Computed values

orthorhombic RuSbAs [Pmn2_1], +1% biaxial strain in the (010) plane by mBJ → calculated bandgap energy 0.2 eV
TaZr2TiO8 [C2/m] by r²SCAN → net magnetic moment μ 0.1 μB per atom
TiN by WC → atomic volume 9 Å³/atom [measured: volume = 9.49 Å³/atom (diffraction)]
orthorhombic AuCuHg2Si2 [F222] by PBEsol → maximum distance from Au to its first-shell neighbors 2.826 angstrom
tetragonal LiCuMnF6 [P4_2nm] by PBE+U → atomic volume 11 Å³/atom
trigonal Y3AlN4 [P3m1] by PET-OMAD-S (machine-learned potential) → formation enthalpy -1.5 eV/atom
orthorhombic ordered Mg0.5Hg0.5Se0.25Te0.75 [Fmm2] by PBE → atomic volume 34 Å³/atom
rhombohedral Li2NbBiO6 [R3], +3.6% biaxial strain in the (0001) plane, other dimensions held by PBE → calculated minimum direct band gap 1.371 eV
hexagonal Co3Si2 [P-6m2] by AM05 → atomic volume 11 Å³/atom
orthorhombic ordered Cd0.5Zn0.5Hf2O5 [Amm2], on the lattice of CdZnGe4O10 by PBEsol → harmonic mean of the directional hole effective masses 1.433 mₑ
monoclinic SnGe7Si4 [Cm], -1.5% biaxial strain in the (010) plane by PBE → maximum distance from Si to its first-shell neighbors 2.541 angstrom, out-of-plane strain normal to (010) 0.743 %
rhombohedral ordered In0.5Ga0.5S [R3m] by HSE06@PBE → calculated minimum direct band gap 1.638 eV